DFT results

PBEsol+SOC gives alpha-ZrSi in Pnma a density of states within about 0.4 eV of the Fermi level of 0.305 states/eV per atom.
r2SCAN gives Ir7CoRu4 in #5 a density of states within about 0.4 eV of the Fermi level of 0.942 states/eV per atom.
v2-sregTM gives Y2HfZrRh12 in I4/mmm a density of states within about 0.4 eV of the Fermi level of 0.891 states/eV per atom.
PBEsol predicts that MoTaCN in #156 (P3m1 order with 6% unlike pairs) has a density of states within about 0.4 eV of the Fermi level of 0.374 states/eV per atom and an energy relative to the P3m1 order with 12% unlike pairs of 13.60 meV/atom.
r2SCAN predicts that Bi4Pt3La3 in #220 (+2% biaxial strain in the (001) plane) has a density of states within about 0.4 eV of the Fermi level of 0.755 states/eV per atom, an energy relative to the unstrained cell of 6.606 meV/atom and a mean in-plane stress, positive in tension of 2.003 GPa.
LDA gives TaCa2O3 in #12 (remark: doubtful: a missing or small moment may come from starting with too little spin, or none) a density of states within about 0.4 eV of the Fermi level of 0.354 states/eV per atom.
SOGGA gives RuHfGe in #62 (+0.5% biaxial strain in the (100) plane) a density of states within about 0.4 eV of the Fermi level of 0.433 states/eV per atom.
WC gives YNi3 in R-3m a density of states within about 0.4 eV of the Fermi level of 1.011 states/eV per atom, a spin polarisation near the Fermi level of -7.82 % and a largest spin moment on one atom of 0.121 μB. Measurements on it find an ordered moment of 0.073 μB (for Ni, neutron diffraction).